Experiment gives ZnIn2S4 (Fd-3m) a volume of 21.21 Å³/atom (diffraction). At the MACE-MPA-0 (machine-learned potential) level, cubic zinc thioindate [Fd-3m] shows a cell volume per atom of 22.0 Å³ per atom.

According to DFT (PBEsol), a TiMn2Sn(100) slab [Ama2] (slab thickness = 4.4 Å) (remark: doubtful) has an average nearest-neighbor distance ⟨dNN⟩ of 2.501 Å, a z_max − z_min of the slab's atomic positions of 3.021 Å and a shortest interatomic distance d_min of 2.428 Å.

According to SevenNet-l3i5 (machine-learned potential), Ni substituting for Ru in B2 RuAl [Pm-3m] (1 in 16) has a substitution energy E_sub of -0.23 eV.

According to HSE06@PBE, GaAl4As5 [Cm] has a calculated band gap of 2.07 eV.

At the DFT (r2SCAN) level, a boron atom occupying a carbon lattice site in K2PtC2 [P-3m1] (dopant: B, 16.7%) shows a unit cell dimension a of 5.199 Å, a unit-cell parameter c of 5.239 Å, an average distance from the dopant site to its nearest neighbor of 1.410 Å and an atomic volume change ΔΩ/Ω0 of 3.251 %.

Experiment gives Al2O3 (sapphire, R-3c) a band gap of 9.0 eV (300 K). According to HSE06@PBE, theta-aluminum(III) oxide has a calculated Eg^dir of 6.567 eV.

According to optB88-vdW, the (100) face of umangite (Cu3Se2) (slab thickness = 9.6 Å) has an electron work function of 5.68 eV.

At the PBE+D3(BJ) level, W3MoTe4Se4 [Pm] shows a theoretical density of 9.105 g/cm3, an average nearest-neighbor distance ⟨dNN⟩ of 2.614 Å, a unit cell dimension a of 6.094 Å, a unit cell dimension b of 3.358 Å, a unit-cell parameter c of 13.17 Å and a β (conventional cell) of 94.13 °.

At the DFT-LDA level, a Mn3Sn(0001) slab [P6_3/mmc] (slab thickness = 8.5 Å) (remark: doubtful: it includes the strain energy of another functional's geometry) shows a γ_surf of 1.95 J/m2.

According to DFT (PBEsol), the (110) face of CaH2 (calcium dihydride) [Fm-3m] (slab thickness = 17.1 Å) has a γ_surf of 0.64 J/m2.

According to DFT (PBEsol), a phenacite-type trigermanium tetranitride(0001) slab (slab thickness = 4.7 Å) (remark: doubtful: it includes the strain energy of another functional's geometry) has a γ_surf of 2.19 J/m2.

According to PBE+D3(BJ), a sheet of MoReS4 [Pm] (layer count 3) has an electron work function of 4.44 eV.

At the DFT (PBEsol) level, Mg2Zn3O5 [R3m] shows an E_f of -1.97 eV/atom.

At the vdW-DF level, a (0001) film of Ni2In3 (roughly 10 Å in thickness, outermost In sites occupied by Al) shows a calculated band gap of 0.00 eV.

According to HSE06@PBE, a neutral In-on-Ga antisite (next to 1 In and 3 S) in InGa3Se2S2 [P3m1] (32-atom cell) has a calculated largest eigenvalue gap in the neighborhood of the Fermi level of 1.600 eV and a calculated HOMO-LUMO gap of 1.600 eV.

According to PET-OMAD-S (machine-learned potential), the (100) surface of BaClBr [P4/nmm] (7.4 Å film) has a γ_surf of 0.26 J/m2.